With the study of a defect (r2SCAN, against HSE06's band edges), we obtain for Pd on Tm's site in Tm2S3 (P21/m) a defect's formation energy in mid-gap, under the growth that favours it of 1.38 eV.
With r2SCAN+rVV10, we obtain for ε-Cu3Sn (Pmmn) a volume of 14 Å³/atom. Measurements on it find a volume of 14.05 Å³/atom (diffraction).
Calculations on Ba2CdO3 (C2/c) with r2SCAN yield a formation energy of -2.3 eV/atom.
With r2SCAN, we obtain for DySe (Fm-3m) a bulk modulus of 89 GPa.
With HSE06, we obtain for BeIn2Te4 (I-4) a computed band gap of 1.7 eV.
Calculations on a TiNbIr2(101) slab (P4/mmm) with r2SCAN yield a surface energy of 2.4 J/m2.
With r2SCAN, we obtain for a W7Mo5(130) slab (Cmmm) a surface energy of 3.3 J/m2.
With r2SCAN+D4, we obtain for the (001) surface of Bi2OSe2 (P4/nmm) an ionization potential of 5.3 eV.
Calculations on a Sc2Co3Ge5(041) slab (Cmc21) (without spin polarization) with r2SCAN yield a surface energy of 1.4 J/m2.
Calculations on HfTeO5 (Cc) with DD-r2SCANH with spin-orbit coupling yield an excess of the least direct gap over the band gap by DD-r2SCANH of 0.04 eV.
Calculations on Sr7Ti6Ir2MoO24 (P1) with r2SCAN yield a density of 6.09 g/cm³, an energy above competing phases of 138 meV/atom and a cohesive energy of 6.16 eV/atom.
With r2SCAN, we obtain for a Sr2PbO4(011) slab (Pbam) a surface energy of 1.0 J/m2.
With r2SCAN, we obtain for Ir7VN16 (P1) (remark: the magnetic order is undecided) a magnetic moment of 0.0 μB/atom.
With r2SCAN, we obtain for Sr2Mg2P3 (C2/m) (elements: metals) an energy of the cheapest swap of two unlike atoms of 2.52 eV.
With r2SCAN+rVV10, we obtain for a Zr2Al3(131) slab (Fdd2) a surface energy of 2.1 J/m2.
With r2SCAN, we obtain for a KMg2Au3(111) slab (Cmcm) a surface energy of 0.6 J/m2.
With HSE06, we obtain for Ba3SrTa2O9 (P63/m) a volume of 17 Å³/atom. Experimentally, it has a volume of 16.35 Å³/atom (diffraction).
With PET-MAD, on structures that it relaxed and DFT didn't, we obtain for a 2H-CuAlO2(10-10) slab (P63/mmc) (remark: on (10−10), N next to Cu, H to O) a barrier to splitting gaseous NH3 by a learned potential, which relaxed the structures of 1.26 eV, a barrier to splitting adsorbed NH3 by a learned potential, which relaxed the structures of 2.23 eV, a transition-state energy for splitting NH3 by a learned potential, which relaxed the structures of 1.26 eV and an energy of NH3's fragments side by side by a learned potential, which relaxed the structures of 0.63 eV.
Calculations on a dilute Sc solute in ScRh16Pt7 (Cm) with r2SCAN (remark: with the Sc on Rh) yield a heat of solution of the dopant of -3.12 eV, a heat of solution of the dopant at saturation of 1.23 eV, a change of volume by one atom of the dopant of 3.8 Å³ and a binding energy of the dopant with a vacancy of 0.06 eV.
Calculations on an Y4InTe3(201) slab (Cmmm) with r2SCAN yield a work function of 3.4 eV.
Calculations on a Ti2MnOs(110) slab (Fm-3m) with r2SCAN yield a work function of 4.5 eV.
With r2SCAN, we obtain for CrZr23N12 (Pmm2) a formation energy of -1.3 eV/atom.
Calculations on Ag16PdSn7Se16S8 (P1) with HSE06 yield a computed band gap of 0.4 eV.
Calculations on zinc-blende BeSe (F-43m) with r2SCAN+rVV10 yield a volume of 17 Å³/atom.
Calculations on Zr3TiAs4 (P3m1) with r2SCAN yield a shear modulus of 72 GPa and a Young's modulus of 182 GPa.
Calculations on a beta-SrCN2(01-12) slab with r2SCAN+rVV10 yield an ionization potential of 4.4 eV.
Calculations on MgHgSe2 (P-4m2) with HSE06 yield a computed least direct gap of 1.51 eV.
With r2SCAN, we obtain for LaAlGe (I41md) a spin polarisation of the current, negative for the minority spin of 0.00 %, a lowest plasma frequency of any direction of 1.18 eV, a highest plasma frequency of any direction of 1.47 eV, a resistivity times mean free path of 117.3 10⁻¹⁶ Ω m², a resistivity times mean free path, along the best axis of 105.7 10⁻¹⁶ Ω m² and a resistivity times mean free path, along the worst axis of 150.3 10⁻¹⁶ Ω m².
Calculations on Cd3GaSbTe3 (R3m) with r2SCAN+rVV10 yield a magnetic moment of 0.0 μB/atom.
With r2SCAN, we obtain for BaSi2O5 (Pnma) (without spin polarization) a formation energy of -3.2 eV/atom. As measured, BaSi2O5 (Pnma) has a formation enthalpy of -2553.1 kJ/mol (298 K).
With r2SCAN, we obtain for a Mg6Ni(-113) slab (P-1) (without spin polarization) a work function of 3.9 eV.
With optB86b-vdW, we obtain for Na2PdSe2 (Cmc21) a volume of 22 Å³/atom.